Simulation summary

When cubic antiperovskite Ca3GeO [Pm-3m] is calculated with r2SCAN, the calculated bandgap is 0.24 eV. In the lab, Ca3GeO (Imma) shows an optical gap of 0.8 eV (from a Tauc plot for a direct gap, at room temperature, by diffuse reflectance, on a pressed powder).